Simulation summary

We ran PET-OMat-S (machine-learned potential) on GaCoZr2 (space group P21/m) (remark: doubtful: it relaxed to a cell whose proportions differ from the given one's by over 8%) and found that its bulk modulus is 119 GPa.
When Al2Mg2SrN4 (space group Cm) is calculated with DFT-r2SCAN, the onset of strong absorption (10 per μm) is 3.971 eV, the reflectance at 589 nm is 15.16 %, the refractive index at 589 nm is 2.275, the extinction coefficient at 589 nm is 0.000, the refractive index at 193 nm is 2.221 and the extinction coefficient at 193 nm is 0.981.
When Ir2USi2 (P4/nmm) is measured, the ordered moment is 0.1 μB (for U, neutron diffraction). When Ir2USi2 (space group I4/mmm) is calculated with PBEsol+SOC, the density of states within about 0.4 eV of the Fermi level is 1.205 states/eV per atom, the largest spin moment on one atom is 1.210 μB and the largest orbital moment on one atom, in size is 1.645 μB.
When a (10-11) slab of Sn6V6Hf (space group P6/mmm) (4.1 Å film) is calculated with DFT-PBEsol, the density of states within about 0.2 eV of the Fermi level is 0.985 states/eV per atom.
We ran DFT-r2SCAN on a P_{As} center in Rh6SrGeAs3 (space group P-6m2) (1 in 9) and found that its lattice constant a is 7.214 Å, its lattice constant c is 3.821 Å, its mean distance from the doped site to its 6 nearest neighbours is 2.466 Å and its change in volume per atom is -0.710 %.
We ran DFT-PBEsol on a slab model of the (101) surface of SnV8 (about 12 Å thick ({310} on the underlying cubic axes)) and found that its density of states within about 0.2 eV of the Fermi level is 1.155 states/eV per atom.
When a neutral V_{Cd} center (site 5 of 5) in ZnCd5S6 (space group Pm) (24-atom cell, from the pure elements) is calculated with BEEF-vdW (remark: doubtful: it includes the strain energy of another functional's geometry), the formation energy is 3.68 eV.
We ran DFT-r2SCAN on a neutral Mn vacancy in NaMnCl3 (space group R-3) (30-atom cell) and found that its mean outward shift of the defect site's first shell of neighbours is 0.119 Å and its largest shift of a host atom is 0.327 Å.
We ran DFT-r2SCAN on a (101) slab of Cu2Pd3V (space group P4/mmm) (13.2 Å film) and found that its surface energy is 1.88 J/m2.
When a (110) slab of CrNb3 (space group Fm-3m) (9.0 Å film) is calculated with DFT-HSE06, the calculated band gap is 0.00 eV.
When an Al_{Zn} center in ZnCd2Mg3S6 (space group P3m1) (1 in 4) is calculated with PET-OMat-S+D3(BJ) (machine-learned potential), the substitution energy is -0.21 eV.
When the (11-20) surface of Cs3Rb3Bi2 (space group P3m1) (12.9 Å film) is calculated with DFT-HSE06, the calculated band gap is 0.32 eV.